{"formula": "GaSnSe₃", "sg": "P3̄1m", "case": "-0.75% biaxial strain in the (0001) plane", "xc": "rVV10", "volume [Å³/atom]": 26.8}
{"formula": "YZn₃As₃", "sg": "P6₃/mmc", "xc": "r²SCAN", "volume [Å³/atom]": 21.3}
{"formula": "SiC₂N₄", "sg": "Pn3̄m", "case": "at 4 GPa", "xc": "GGA-PBEsol", "volume [Å³/atom]": 20.5}
{"formula": "BaMgZn₂Ge₂", "sg": "C2/m", "xc": "GGA-PBEsol", "volume [Å³/atom]": 21.3}
{"formula": "AlBNP", "sg": "Pmm2", "case": "-2.4% uniaxial strain along [001]", "xc": "GGA-PBEsol", "volume [Å³/atom]": 11.0}
{"formula": "CrB-type VB", "sg": "Cmcm", "xc": "GGA-PBEsol", "volume [Å³/atom]": 8.9, "lab value": "volume = 9.16 Å³/atom (295 K, diffraction)"}
{"formula": "Sc₃ZrO", "sg": "Pm3̄m", "xc": "rSCAN", "volume [Å³/atom]": 18.5}
{"formula": "MgInGaO₄", "sg": "R3m", "case": "-1% biaxial strain in the (0001) plane", "xc": "GGA-PBEsol", "volume [Å³/atom]": 11.5}